1. tetragonal BaWO₄, (001) biaxial strain, ε = -2%: r2SCAN lowest ω_opt(Γ) (< 0 if imaginary) 58.20 cm-1, ⟨ε_∞⟩ 3.299, mean long-wavelength refractive index 1.816, extraordinary minus ordinary refractive index 0.001; vs lab value: unstrained BaWO4 (I41/a): refractive index = 1.84
2. Si₄C₃Ge (I-42m): mBJ calculated smallest direct gap 0.859 eV
3. MnSi2 (P6222): r2SCAN E_form -0.1 eV per atom
4. Y₃Sc₂GaN₆ (P4/mmm): optB88-vdW average volume per atom 13 Å³ per atom
5. ZnAlAsTe (R3m): PET-OMat-S (machine-learned potential) E_form -0.4 eV per atom
6. SiC₂N₄ (Pn-3m): PBEsol lowest ω_opt(Γ) (< 0 if imaginary) -31.76 cm-1
7. Pt4S3O (I-42m): rSCAN (remark: doubtful: it includes the strain energy of another functional's geometry) E_form -0.5 eV per atom
8. Ca₂MgNP (P4/mmm): LDA lowest ω_opt(Γ) (< 0 if imaginary) 41.06 cm-1
9. Fe₂Pd₄CuPt (Cmmm), at 4 gigapascals: EAM (force field) (remark: without LO-TO splitting) top zone-centre optical mode 254 cm-1
10. Rb₂CrH₅ (P4/mmm): HISS (remark: not the ground state) calculated bandgap 4.0 eV
11. Ba₃In₄O₉ (R3): MACE-MPA-0+D3(BJ) (machine-learned potential) lowest ω_opt(Γ) (< 0 if imaginary) 32.00 cm-1
12. BaY2Ag3 (P4/mmm): PBEsol mean density of states in a window of roughly ±0.2 eV centred on E_F 0.711 states/eV per atom, intraband plasma frequency ω_p (isotropic average) 4.309 eV, Drude ħω_p (ab-plane component) 4.875 eV, intraband plasma energy for polarisation parallel to the c axis 2.858 eV, bulk resistivity × MFP, directional mean 13.86 10⁻¹⁶ Ω m², basal-plane ρλ 11.19 10⁻¹⁶ Ω m²
13. SrCu₂GeSi (I4mm): PBEsol bulk resistivity at room temperature 10 μΩ cm
14. ordered In₀.₅Ga₀.₅S₀.₇₅Te₀.₂₅ (P3m1): LDA G_H 18.12 GPa, polycrystalline Young's modulus (Hill) 46.00 GPa, elastic stiffness coefficient c11 87.93 GPa, elastic stiffness coefficient c12 25.94 GPa, elastic stiffness coefficient c13 14.19 GPa
15. Pt₂Te (P6₃/mmc): r2SCAN mean density of states in a window of roughly ±0.2 eV centred on E_F 0.470 states/eV per atom, intraband plasma frequency ω_p (isotropic average) 6.212 eV, Drude ħω_p (ab-plane component) 5.694 eV, intraband plasma energy for polarisation parallel to the c axis 7.135 eV, bulk resistivity × MFP, directional mean 10.45 10⁻¹⁶ Ω m², basal-plane ρλ 12.47 10⁻¹⁶ Ω m²
16. BiSbTe₃ (P2/m): PBEsol (remark: doubtful: the gap is so narrow that the bands may be inverted) hole effective mass (harmonic mean over directions) 0.121 m_e; vs lab value: BiSbTe3 (R-3m): hole mass = 0.14 m_e (single crystal, cyclotron mass, field normal to sample surface, p-type metallic sample, Shubnikov-de Haas oscillations)
17. Cs3AuCl2 (I4/mmm): WC average electron effective mass 0.47 m_e
18. K₄Pb₂Bi₃Sb (Cm): PET-MAD-S 1.6 (machine-learned potential) G_H 5.99 GPa, polycrystalline Young's modulus (Hill) 15.53 GPa, highest Γ-point phonon frequency of the simulation cell 137.9 cm-1, enthalpy of mixing ΔH_mix from the Ibam end members K₂PbSb₂ and K₂PbBi₂ 0.383 meV atom⁻¹, ν_VRH 0.297, isotropic aggregate V_P 2.048 km/s
19. ThCr2Si2-type LaCo₂Si₂: PBEsol average volume per atom 16 Å³ per atom; vs lab value: volume = 16.27 Å³/atom (diffraction)
20. ordered Mg₀.₂₅Cd₀.₅Zn₀.₂₅Se (Cm): PBEsol+U average electron effective mass 0.10 m_e
21. HfRhCuSn (F-43m): SevenNet-0 (machine-learned potential) lowest ω_opt(Γ) (< 0 if imaginary) 72.97 cm-1
22. Ta₂W (I4/mmm): WC mean density of states in a window of roughly ±0.2 eV centred on E_F 0.940 states/eV per atom, mean Fermi speed 5.262 10⁵ m/s
23. AgInTe₂O₈ (C2/m): HSE06 average electron effective mass 0.42 m_e
24. zinc-blende GaAs (F-43m), +1% biaxial strain in the (110) plane: PBEsol calculated smallest direct gap 0.232 eV; vs lab value: unstrained GaAs (zincblende, F-43m): band gap = 1.42 eV (300 K, spectroscopic ellipsometry)
25. ordered Mg₀.₅Cd₀.₂₅Zn₀.₂₅Te (P-42m): r2SCAN average volume per atom 33 Å³ per atom
26. MnGaSn (I4mm), on the lattice of MnAlSn: HSE06 lowest ω_opt(Γ) (< 0 if imaginary) 148.7 cm-1
27. CdZn3S4 (Amm2): HSE06 calculated bandgap 3.0 eV; vs lab value: Cd0.25Zn0.75S (alloy, P63mc): band gap = 3.2 eV (film, optical absorption)
28. full-Heusler MnCo₂Ge, (001) biaxial strain, ε = -1.5%: PET-OMat-S (machine-learned potential) lowest ω_opt(Γ) (< 0 if imaginary) 212.6 cm-1
29. KSbF₆ (Fm-3m): PBEsol average electron effective mass 1.11 m_e
30. MgMoN₂ (P6₃/mmc), (10-10) biaxial strain, ε = -4.5%: optB88-vdW total energy per atom referenced to zero strain 78.74 meV atom⁻¹, mean in-plane stress (negative in compression) -30.51 GPa
31. Ba₂Nb₂O₇ (C2/m): CAM-B3LYP calculated bandgap 8.7 eV
32. ordered PbMgSe₀.₅S₀.₅Te (Pm): N12 (remark: doubtful) average electron effective mass 0.29 m_e